DFT results

When the V$_{\mathrm{Se}}^{0}$ defect in hexagonal LiSr$_2$BiSe (lithium strontium bismuth selenide) (P6$_3$/mmc, No. 194) is calculated with r²SCAN, the vacancy-induced change in total magnetic moment is 0.00 μ_B.
We ran r²SCAN+rVV10 on LiCd8Be6AlTe16 (P-4) and found that its elastic shear modulus is 21 GPa and its modulus of elasticity is 55 GPa.
When monoclinic BiCuCl$_4$ (bismuth copper chloride) (P2$_1$/c, No. 14) is calculated with r²SCAN, the enthalpy of formation is -0.9 eV atom⁻¹.
We ran the study of adsorption in HSE06 (starting from r²SCAN+rVV10's structures) on the (110) surface of TlInP2 (I-42d) and found that its adsorption energy E$_{ads}$ of O at the HSE06 level is 0.80 eV, its adsorption energy E$_{ads}$ of S at the HSE06 level is -0.12 eV and its HSE06 adsorption energy of O relative to that of S is 0.92 eV.
When orthorhombic ordered Mg$_{0.75}$Cd$_{0.25}$S(2 3 0) surface (Pmn2$_1$, No. 31) is calculated with r²SCAN+rVV10, the E$_{surf}$ is 0.7 J/m2.
When trigonal Mg$_2$Ca$_7$Te$_4$Se$_5$ (P$\bar{3}$m1, No. 164) is calculated with r²SCAN, the volumetric mass density is 4.14 g cm⁻³, the formation energy with respect to competing phases is 33 meV/atom and the E$_{coh}$ per atom is 4.14 eV atom⁻¹.
We ran r²SCAN on monoclinic Ir$_2$Nd$_2$BaH$_{12}$Te (P2$_1$/m, No. 11) (remark: 4f moments left out) and found that its magnetic moment is 0.0 μB per atom.
We ran r²SCAN on orthorhombic intermetallic LaSn(0 1 0) surface (Cmcm, No. 63) and found that its E$_{surf}$ is 0.7 J/m2.
Experimentally, GeAs (C2/m) has a band gap of 0.8 eV (monoclinic layered, single crystal, 77 K, scanning tunnelling spectroscopy). We ran HSE06 with spin-orbit coupling on GeAs (C2/m) and found that its HSE06+SOC band gap is 1.78 eV, its HSE06 spin-splitting energy ΔE at the VBM is 0.000 meV, its coefficient of the k-linear term in the valence-band-edge spin splitting calculated with HSE06 is 0.00 eV Å, its proportion of Rashba-type spin texture at the VB edge calculated with HSE06 is 0.00 %, its CBM spin splitting (HSE06) is 0.000 meV and its linear spin-splitting coefficient at the conduction band minimum (HSE06) is 0.00 eV Å.
Experiment gives NiO (rocksalt (cubic), Fm-3m) a band gap of 4.3 eV. We ran r²SCAN+U on tetragonal NiO (nickel oxide) (I4/m, No. 87) and found that its computed E$_g$ is 1.2 eV.
When rhombohedral TiGeF$_6$ (R3, No. 146) is calculated with r²SCAN, the magnetic moment is 0.0 μB per atom.
We ran HSE06 on rhombohedral Ba$_3$PbSn$_4$O$_{12}$ (barium lead tin oxide) (R3m, No. 160) and found that its computed E$_g$ is 2.6 eV.